Within PBEsol+D3(BJ), Cd₃F₂Br₂Cl₂ (Fmmm) is found to have a conduction-band effective mass of 0.29 mₑ. Within r²SCAN, a phosphorus-on-sulfur substitution in BaNa₂S₂ (P-3m1) (1 out of 12) is found to have a lattice parameter a of 4.572 Å, a unit-cell edge length c of 7.517 Å, an avg. dopant–NN distance (7 neighbors) of 3.055 Å and a per-atom volume change ΔV/V_0 of 0.978 %. A neutral vacancy on the tellurium sublattice in ordered Cd₀.₂₅Mg₀.₇₅S₀.₇₅Te₀.₂₅ (P3m1) (32-atom supercell, referenced to the pure elements) was studied in r²SCAN, where its energy of formation equals 3.10 eV. Within HSE06, a neutral selenium-on-tin antisite in stannite Cu₂HgSnSe₄ (I-42m) (32 atoms per supercell) is found to have a calculated largest energy gap near the Fermi level of 0.662 eV and a calculated energy gap between occupied and unoccupied states of 0.662 eV. Measurements on undoped Cu2HgSnSe4 (stannite, I-42m) find a band gap of 0.17 eV (300 K, direct). Within PBEsol, In₄Ga₂P₃SbAs₂ (Cm) is found to have a mass per unit volume of 5.170 g/cm^3, an average nearest-neighbor distance ⟨d_NN⟩ of 2.496 Å, a lattice parameter a of 13.78 Å, a cell parameter along the b axis of 4.172 Å, a unit-cell edge length c of 11.88 Å and a β (conventional cell) of 115.0 °. WTa (Ama2) was studied in MS2 (remark: doubtful: it includes the strain energy of another functional's geometry), where its ΔE_f equals 0.10 eV/atom. Within HSE06@PBE, a two-dimensional (2D) nanosheet of ZrSSe (C2/m) (layer count 2) is found to have an electron affinity of 4.78 eV. PbGa₂O₄ (Ama2) was studied in PBEsol, where its lattice parameter a equals 8.565 Å, its cell parameter along the b axis equals 9.368 Å, its unit-cell edge length c equals 5.253 Å, its mass per unit volume equals 6.472 g/cm^3, its average nearest-neighbor distance ⟨d_NN⟩ equals 1.905 Å and its average distance d_avg from Ga to the 4 nearest atoms equals 1.848 Å. In the lab, PbGa2O4 (Ama2) shows a = 8.575, b = 9.424, c = 5.22 Å (diffraction, on the paper's own axes). RuPtGeSi(0 0 1) (P2₁) (9.9 Å thin film) was studied in HSE06, where its work function equals 4.59 eV. Within PBEsol, Mn substituting for Ni in CuAl2-type Ta2Ni (I4/mcm) (1 in 8) is found to have a substitution energy E_sub of 0.53 eV. Within PBEsol, a lead-on-antimony substitution in A15 Ta₃Sb (1 out of 8) (remark: doubtful: it includes the strain energy of another functional's geometry) is found to have a substitution energy E_sub of 1.50 eV. TbYAl₈ (Imm2) was studied in r²SCAN, where its magnetic moment equals 0.59 μ_B/atom. Within PBEsol, neutral oxygen at an interstitial site in FeSi-type CoSi (32 atoms per supercell) is found to have a displacement d_max of the most displaced host atom of 0.192 Å. Within HSE06@PBE, Cd₂ZnSe₃(1 0 0) (I-4m2) (4.3 Å thin film) is found to have a calculated band-gap energy of 2.76 eV. In experiments on bulk Cd2ZnSe3 (alloy, P63mc), the band gap is 1.99 eV (295 K, photoluminescence). A neutral S-on-Te antisite (site 2 of 3) in Ga4Te3S (P3m1) (32-atom cell) was studied in r2SCAN+D3(BJ), where its calculated largest energy gap near the Fermi level equals 0.512 eV and its calculated energy gap between occupied and unoccupied states equals 0.512 eV. A two-dimensional (2D) nanosheet of gamma-GaSe (R3m) (layer count 3) was studied in vdW-DF-cx, where its VBM depth below vacuum equals 5.26 eV. Experiment gives GaSe (phase not stated) an ionisation energy of 5.4 eV. A neutral cadmium-on-tin antisite in ordered Mg₀.₅Cd₀.₅Sn₀.₅Si₀.₅O₃ (R3) (70-atom supercell, referenced to the pure elements) was studied in r2SCAN+rVV10 (remark: doubtful: it includes the strain energy of another functional's geometry), where its energy of formation equals 4.89 eV. Within LDA, chalcopyrite AgInSe₂(1 1 0) (8.8 Å thin film) is found to have an electron affinity of 4.66 eV. A neutral O vacancy (next to 1 Mn and 3 V) in Li2MnV3O8 (R3) (28-atom cell) was studied in HSE06, where its net spin magnetization integrated over the cell equals 16 μB and its maximum spin magnetic moment on a single atom equals 4.476 μB. Within SevenNet-l3i5 (machine-learned potential), anatase IrO₂ is found to have a V/N of 12.6 A^3/atom. When IrO2 (P42/mnm) is measured, the volume is 10.68 Å³/atom (diffraction). ordered In₀.₅Al₀.₅N(0 1 0) (Pmc2₁) (11.6 Å thin film) was studied in LDA, where its calculated band-gap energy equals 0.88 eV. Experimentally, In0.5Al0.5N (alloy, wurtzite, P63mc) has an optical gap of 2.56 eV (film, sputtered on sapphire, degenerate n-type 10^20-10^21 cm-3, Burstein-Moss shifted). As substituting for Se in SiSeS (Pban) (1 in 16) was studied in PBE+D3(BJ), where its net spin magnetization integrated over the cell equals 1 μB and its maximum spin magnetic moment on a single atom equals 0.262 μB. Within PET-MAD-S 1.6 (machine-learned potential), TaNO(0 0 1) (C2/m) (12.9 Å thin film) is found to have a specific surface energy of 1.22 J m⁻². A two-dimensional (2D) nanosheet of rhombohedral BN (layer count 2) was studied in r2SCAN+rVV10, where its conduction-band effective mass equals 0.48 mₑ. Within PBE, a germanium-on-aluminum substitution (site 2 of 5) in NbWAl₁₀ (P312) (1 out of 30) is found to have a lattice parameter a of 4.951 Å, a unit-cell edge length c of 8.992 Å, an avg. dopant–NN distance (12 neighbors) of 2.831 Å and a per-atom volume change ΔV/V_0 of 0.128 %. Cr3MoFeCoB4 (Pm) was studied in SevenNet-l3i5 (machine-learned potential), where its bulk modulus K equals 292 GPa. LaFe₂Si₂ (I4/mmm) was studied in LDA, where its mean density of states in a window of roughly ±0.2 eV centred on E_F equals 0.689 states/eV per atom. MoSi(0 0 1) (P2₁3) (4.8 Å thin film) was studied in r²SCAN (remark: doubtful), where its work function equals 4.66 eV. ZnSe₂O₅ (Pbcn) was studied in r²SCAN, where its calculated largest energy gap near the Fermi level equals 3.405 eV and its calculated energy gap between occupied and unoccupied states equals 3.405 eV. Sn₃Si₅GeC₉ (P31m) was studied in LDA, where its hole effective mass (harmonic mean over directions) equals 0.498 mₑ and its energy relative to the composition-weighted average of SnSi₂C₃ and SnGe₂C₃ in their P3m1 forms equals -0.986 meV atom⁻¹. A neutral tungsten-on-titanium antisite in TiW (Pm-3m) (32 atoms per supercell) was studied in PBEsol, where its mean density of states in a window of roughly ±0.4 eV centred on E_F equals 1.356 states/eV per atom. Within HSE06@PBE, the (100) surface of ZrO2 (Pca21) (5.3 Å film) is found to have a VBM depth below vacuum of 8.55 eV.